DFT results

As4 Cu1 Zr2 (space group P-4m2, tetragonal) by MACE-MPA-0 (machine-learned potential) → volume 18.4 Å³/atom
Ni4 W1 (space group I4/m, tetragonal) by BLYP → volume 12.2 Å³/atom; vs measured: volume 11.67 Å³/atom (diffraction)
Cd1 Cu2 Se2 Sn1 Te2 (space group Fmm2, orthorhombic) by BEEF-vdW → volume 29.0 Å³/atom
Hf2 Mo1 Si6 (space group C222, orthorhombic) by SevenNet-0 (machine-learned potential) → volume 15.2 Å³/atom
B1 C1 Li1 (space group P-6m2, hexagonal) by DFT (LDA) → volume 7.5 Å³/atom
Cu4 Ti3 (space group I4/mmm, tetragonal), +1% uniaxial strain along [001] by DFT-r2SCAN → volume 13.7 Å³/atom; vs measured: unstrained Cu4 Ti3 (I4/mmm): volume 13.86 Å³/atom (diffraction)
Ge1 Ru6 Si1 Zn4 (space group C2/m, monoclinic) by DFT-r2SCAN → volume 13.2 Å³/atom
La2AuAg3 (space group Pmm2), at 2 GPa by DFT-HSE06 → volume 24.2 Å³/atom
Ga1 In1 O8 W2 (space group Imm2, orthorhombic) by MACE-MPA-0 (machine-learned potential) → volume 12.0 Å³/atom
Al1 As3 Ga3 P1 (space group Pmm2, orthorhombic), +1% biaxial strain in the (001) plane by r2SCAN+D4 → volume 22.1 Å³/atom
SrRhGeSi2 (space group I4mm) by DFT-r2SCAN → volume 18.7 Å³/atom
In2Ga2P3Sb (space group Amm2) by DFT-PBEsol → volume 24.7 Å³/atom
Hf1 N3 Ti2 (space group Immm, orthorhombic) by PET-OMat-S (machine-learned potential) → volume 10.4 Å³/atom
Cd4 S2 Se1 Te1 (space group Cm, monoclinic) by r2SCAN+D3(BJ)-ATM → volume 28.2 Å³/atom
CdGa2SiO6 (space group R3) by DFT-HSE06 → volume 9.9 Å³/atom
As2 Cd2 Ge2 P2 Pb1 Sn1 (space group P1, triclinic), -1.6% biaxial strain in the (100) plane by MACE-MPA-0 (machine-learned potential) → volume 24.6 Å³/atom
O9 Sr3 Y4 (space group R3, rhombohedral) by DFT-PBEsol → volume 15.8 Å³/atom
K1 Li1 Te1 (space group Pnma, orthorhombic) by DFT (LDA) → volume 26.8 Å³/atom; vs measured: K1 Li1 Te1 (P4/nmm): volume 30.12 Å³/atom (diffraction)
Ca1 Cu2 Zn3 (space group P6/mmm, hexagonal) by DFT-PBEsol → volume 15.8 Å³/atom
Nb5Hf (space group C2/m) by PET-OMAD-S (machine-learned potential) → volume 18.1 Å³/atom
Al1 B1 Ga1 P3 (space group P3m1, trigonal), +1.5% biaxial strain in the (0001) plane by rSCAN → volume 18.0 Å³/atom
Hf2SnSe5Te (space group Cm) by r2SCAN+D3(BJ) → volume 27.1 Å³/atom
Cu1 In1 Pt2 (space group I4/mmm, tetragonal) by SCAN+rVV10 → volume 14.9 Å³/atom
F1 O1 P1 (space group P1, triclinic) by rVV10 → volume 15.8 Å³/atom